DFT results

At the r2SCAN+rVV10 level, orthorhombic Ge₃Se [Cmcm, orthorhombic] shows a volume of 20.2 Å³/atom. According to DFT-LDA, rhombohedral Sb₃Te₂ [R3̄m, rhombohedral] has a density of states within about 0.2 eV of the Fermi level of 0.615 states/eV per atom. At the revTPSS level, monoclinic PdPt₃Sn₄ [Pm, monoclinic] (remark: doubtful: it includes the strain energy of another functional's geometry) shows an energy of formation of -0.60 eV/atom. At the rev-vdW-DF2 level, hexagonal AsSCl [P6₃mc, hexagonal] shows a lowest optical phonon at the zone centre (negative if imaginary) of 27.45 cm⁻¹. At the HSE level, cubic RbCaIrH₆ [F4̄3m, cubic] shows an energy of formation of -0.53 eV/atom. According to r2SCAN+D3(BJ), tetragonal Mg₃Zn₂Te₅ [I4̄m2, tetragonal] (+0.75% uniaxial strain along [001]) has a theoretical band gap of 2.23 eV. At the r²SCAN level, hexagonal TiRuWN₃ [P6̄, hexagonal] shows a density of 10.53 g/cm³, a mean distance to the nearest neighbour of 2.135 Å, a lattice constant a of 4.948 Å, a lattice constant c of 2.787 Å and a mean distance from the Ru site to its 6 nearest neighbours of 2.252 Å. At the SevenNet-0 (machine-learned potential) level, monoclinic Sr₂SnF₈ [C2/m, monoclinic] shows an energy of formation of -3.27 eV/atom. At the GGA-PBEsol level, trigonal MgCdMo₂N₄ [P3̄m1, trigonal] shows an energy of formation of -0.58 eV/atom. According to r²SCAN, magnesite (MgCO3) [R-3c] (at 5 GPa) has a bulk modulus of 144 GPa. Experiment gives MgCO3 (calcite-type rhombohedral, R-3c) at ambient pressure a bulk modulus of 108 GPa (300 K, powder XRD in diamond-anvil cell). According to GGA-PBEsol, tetragonal Cd₂GeSiP₄ [I4̄, tetragonal] (remark: without LO-TO splitting) has a top optical phonon of 459 cm-1. At the r²SCAN level, cubic V₆AlGa [Pm3̄, cubic] (on the lattice of V6AlSn) shows a density of states within about 0.2 eV of the Fermi level of 1.159 states/eV per atom, a spin polarisation near the Fermi level of -41.60 % and a largest spin moment on one atom of 0.493 μB. According to HSE, delafossite AgAlO₂ [R3̄m, rhombohedral] (-2.25% uniaxial strain along [1-100], other dimensions held) has a theoretical smallest direct gap of 4.125 eV. According to GGA-PBEsol, ScTaO4 [C2/c] (on the lattice of LuTaO4) (remark: without LO-TO splitting) has a top optical phonon of 762 cm-1. According to r²SCAN, CsVOBr4 [C2] (remark: doubtful) has a mean electron mass of 3.33 m_e. According to GGA-PBEsol, tetragonal Cs₂TiBr₅I [I4mm, tetragonal] (+1% biaxial strain in the (110) plane, other dimensions held) (remark: doubtful) has a static permittivity of 9.0. According to r²SCAN, orthorhombic SrPbTi₂O₆ [Pmm2, orthorhombic] (on the lattice of CaPbTi2O6) has a theoretical smallest direct gap of 3.186 eV. According to HISS, BaScAl [P4/nmm] has a volume of 33.4 Å³/atom. According to HSE, HfMoSi2C4 [P3m1] has a volume of 12.2 Å³/atom. At the HSE level, trigonal In₂B₂PSb₃ [P3m1, trigonal] shows a theoretical band gap of 0.00 eV. According to rVV10, rhombohedral ZrTe₂ [R3̄m, rhombohedral] (+0.5% biaxial strain in the (0001) plane) (remark: without LO-TO splitting) has a top optical phonon of 198 cm-1. At the r²SCAN level, monoclinic Ba₂LaTaO₆ [C2/m, monoclinic] shows an energy of formation of -3.43 eV/atom. At the GGA-PBEsol level, SbGaPAs [R3m] shows a lowest optical phonon at the zone centre (negative if imaginary) of -25.11 cm⁻¹. At the SCAN level, Hf2Zr2O [P4/mmm] shows a volume of 18.1 Å³/atom. According to GGA-PBEsol, orthorhombic CdBe₂STe₂ [C222, orthorhombic] has a volume of 20.7 Å³/atom. According to GGA-PBEsol, tetragonal Cs₂ZrBr₅I [I4mm, tetragonal] (-1.6% biaxial strain in the (100) plane) has a lowest optical phonon at the zone centre (negative if imaginary) of 20.35 cm⁻¹, a mean electronic relative permittivity of 3.890 and a long-wavelength refractive index (mean over directions) of 1.972. At the PET-OMAD-S (machine-learned potential) level, Ba2Rh2Si3Ge3 [C2] (-2.25% uniaxial strain along [001]) (remark: without LO-TO splitting) shows a top optical phonon of 351 cm-1. At the r²SCAN level, chalcopyrite CuGaSe₂ shows a bulk modulus of 70 GPa. Experimentally, it has a bulk modulus of 71 GPa (chalcopyrite). According to HSE, L12 TiPt3 [Pm-3m] (remark: without LO-TO splitting) has a top optical phonon of 173 cm-1. At the GGA-PBEsol level, orthorhombic Ca₂ZnNi₂ [Immm, orthorhombic] shows a density of states within about 0.2 eV of the Fermi level of 0.515 states/eV per atom. At the HSE level, monoclinic Ta₁₀MoW [C2/m, monoclinic] (-1.5% biaxial strain in the (001) plane) shows a volume of 17.4 Å³/atom. At the PET-OMat-S (machine-learned potential) level, hexagonal La₂AuCuGe₂ [P6̄m2, hexagonal] shows a volume of 23.2 Å³/atom.